{"compound": "orthorhombic LiYRh4B4", "space_group": "F222", "method": "DFT-PBE", "crystal density [g/cm3]": 6.53, "energy relative to the most stable decomposition products [meV per atom]": 68, "atomisation energy per atom [eV/atom]": 5.91, "electronic density of states at the Fermi level N(EF) [per eV per atom]": 0.19}
{"compound": "RbPbO(BO3)", "space_group": "Pnma", "method": "DFT-r2SCAN", "formation enthalpy [eV/atom]": -1.80}
{"compound": "Cs3LuBr6", "space_group": "P21/c", "method": "r²SCAN+rVV10", "net magnetic moment μ [μ_B/atom]": 0.00}
{"compound": "monoclinic MnO(SeO4)", "space_group": "C2/c", "method": "a study of an altermagnet's splitting in HSE06 (with r²SCAN+U's k-mesh correction)", "remark": "from a coarse k-mesh", "average altermagnetic spin splitting (HSE06) [eV]": 0.057}
{"compound": "cubic Ba2CdPb", "space_group": "Fm-3m", "method": "r²SCAN+rVV10", "B0 [GPa]": 28}
{"compound": "SrRh3Si2", "space_group": "P6/mmm", "method": "DFT-r2SCAN", "formation enthalpy [eV/atom]": -0.93}
{"compound": "Rb2AgVSe4", "space_group": "Fddd", "method": "DFT-PBE", "V/N [Å³/atom]": 32.7, "lab value": "volume = 30.71 Å³/atom (diffraction)"}
{"compound": "rhombohedral Hf2Al4C5", "space_group": "R-3m", "method": "DFT-r2SCAN", "modulus of elasticity in shear [GPa]": 144, "Young's modulus of elasticity [GPa]": 348}
{"compound": "hexagonal NiBe3", "space_group": "P63/mmc", "system": "without spin polarization", "method": "DFT-r2SCAN", "B0 [GPa]": 158}
{"compound": "YbZn2Al2", "space_group": "I4/mmm", "method": "DFT-r2SCAN", "formation enthalpy [eV/atom]": -0.39}
{"compound": "orthorhombic LiFeTcO4", "space_group": "Imma", "method": "DFT-HSE06", "V/N [Å³/atom]": 10.5}
{"compound": "orthorhombic VWMo (111) surface", "space_group": "Fmm2", "method": "DFT-r2SCAN", "surface energy γ [J m-2]": 3.47}